AsGeLa2 in Cmcm by r²SCAN => average volume per atom 28.8 Å^3/atom
Be2P3SbSn2 in C2 by r²SCAN => average volume per atom 21.8 Å^3/atom
ZrAuGa in P-6m2 by r²SCAN => average volume per atom 18.5 Å^3/atom
Ti2NbO6 in C2 by r²SCAN => average volume per atom 10.8 Å^3/atom
CuGaTi2 in P4/mmm by r²SCAN => average volume per atom 14.9 Å^3/atom
Cd4OS3 in I-42m by r²SCAN => average volume per atom 22.7 Å^3/atom
B2Fe in Pnma by r²SCAN => average volume per atom 7.1 Å^3/atom [experiment: B2Fe (P6/mmm): volume 8.12 Å³/atom (diffraction)]
GeSe2Sr in Pmc21 by r2SCAN+rVV10 => average volume per atom 25.8 Å^3/atom